Simulation summary

With HSE06@PBE, we obtain for Li2PbMgP2O8 [P-3] (-0.8% uniaxial strain along [11-20]) a theoretical band gap of 6.43 eV.
With revTPSS, we obtain for Bi2FeAlO6 [R3] (+1.6% biaxial strain in the (11-20) plane) a theoretical band gap of 1.18 eV.
In experiments on unstrained AlN (zinc blende, F-43m), the band gap is 5.34 eV (indirect). With PBE0, we obtain for AlN [F-43m] (+2.4% uniaxial strain along [111], other dimensions held) a theoretical band gap of 5.18 eV.
Calculations on W3Ag [P2/m] (-2% uniaxial strain along [010]) with r²SCAN yield a theoretical band gap of 0.00 eV.
With r²SCAN, we obtain for TaTi3Si4 [Pmmm] (-0.8% biaxial strain in the (001) plane) a theoretical band gap of 0.00 eV.
When TlBr (Pm-3m) is measured, the band gap is 2.7 eV (CsCl type, approximate). With B3PW91, we obtain for CsCl-type TlBr a theoretical band gap of 3.07 eV.
When Mg0.25Zn0.75O (alloy, P63mc) is measured, the band gap is 3.83 eV (film, optical absorption). Calculations on ordered Mg0.25Zn0.75O [I-42m] with GW (G0W0 from PBE) yield a theoretical band gap of 2.68 eV.
With PBE0@PBE, we obtain for ordered Sn0.125Ge0.875Se [Cm] a theoretical band gap of 2.01 eV.
Calculations on TiPdSi2 [P2_1/m] (+1.6% biaxial strain in the (100) plane) with revPBE yield a theoretical band gap of 0.00 eV.
With GGA-PBE, we obtain for Ca3PbF8 [Cmmm] a theoretical band gap of 5.07 eV.
With rev-vdW-DF2, we obtain for HfZrNbN3 [Imm2] (+1.6% biaxial strain in the (001) plane) a theoretical band gap of 0.00 eV.
Calculations on Sr2TiZrO6 [P4/mmm] with LAK yield a theoretical band gap of 2.44 eV.
Calculations on K4AgAuBiSb [Cm] with HSE06@PBE yield a theoretical band gap of 1.54 eV.
With LDA, we obtain for Fe3CoPt3Ni [P2/m] a theoretical band gap of 0.00 eV.
In the lab, GaPO4 (P3121) shows a band gap of 7.1 eV. With LDA, we obtain for GaPO4 [I-4] a theoretical band gap of 4.77 eV.
As measured, unstrained InP (F-43m) has a band gap of 1.3 eV (300 K). With HSE, we obtain for InP (-3% uniaxial strain along [110], other dimensions held) a theoretical band gap of 1.26 eV.